First-principles data

crystal & symmetry & system & observed & method & remark & calculated smallest direct gap [eV] \\
\hline
orthorhombic NbO5Ta (100) surface & Pmn2_1, orthorhombic & t_film = 9.6 Å & - & hybrid DFT (HSE06) & - & 3.612 \\
orthorhombic Ge2N2O (010) surface & Cmc2_1, orthorhombic & t_film = 8.8 Å & - & DFT-PBE & - & 1.654 \\
wurtzite InP & P63mc & (11-20) surface, 4.2 Å film & InP (P63mc): band gap 1.42 eV (nanostructure, 300 K, photoluminescence) & HSE06@PBE & - & 2.686 \\
orthorhombic Al2LaO6Sc (100) surface & Imm2, orthorhombic & t_film = 10.6 Å & - & DFT (LDA) & doubtful: the cells may differ in a second way, such as a distortion that only some of them made, so their differences needn't come from the stated change & 3.418 \\
orthorhombic ZrO2 (zirconia) & Pnma, orthorhombic & (010) facet, t_film = 6.0 Å & bulk ZrO2 (monoclinic, P21/c): smallest direct gap 5.3 eV (electron energy loss spectroscopy) & DFT-PBEsol & - & 4.887 \\
orthorhombic Ga2S3 (gallium(III) sulfide) & Imm2, orthorhombic & (100) facet, t_film = 9.1 Å & bulk Ga2S3 (Cc): band gap 3.2 eV & SCAN & - & 2.289 \\
monoclinic CdCl4Sn & C2/m, monoclinic & - & - & HSE06@PBE & - & 4.150 \\
orthorhombic Al3AsN2 (100) surface & Imm2, orthorhombic & t_film = 6.6 Å & - & r2SCAN+SOC & - & 2.423 \\
rhombohedral AlAsInP & R3m, rhombohedral & - & - & hybrid DFT (HSE06) & - & 1.387 \\
orthorhombic CsI3 (cesium triiodide) & Pnma, orthorhombic & (001) facet, t_film = 15.1 Å & bulk CsI3 (Pnma): band gap 1.79 eV (single crystal) & HSE06@PBE & - & 2.789 \\
LiAlS2 & P3m1 & (11-20) surface, 9.4 Å film & - & HSE06@PBE & - & 3.621 \\
orthorhombic Ga2InN3 (010) surface & Imm2, orthorhombic & t_film = 5.0 Å & - & HSE06@PBE & - & 2.092 \\
monoclinic GeSi2 (001) surface & C2/c, monoclinic & slab thickness 12.9 Å, H-passivated & - & AM05 & - & 0.742 \\
orthorhombic Al2As2InSb (100) surface & Imm2, orthorhombic & t_film = 4.2 Å & - & DFT (r2SCAN) & - & 1.830 \\
tetragonal H4Li2Pd (101) surface & I4/mmm, tetragonal & t_film = 7.4 Å & - & hybrid DFT (HSE06) & - & 3.409 \\
tetragonal rutile tin dioxide (001) surface & - & t_film = 8.0 Å & bulk SnO2 (rutile, P42/mnm): band gap 3.6 eV (single crystal) & vdW-DF-cx & - & 0.592 \\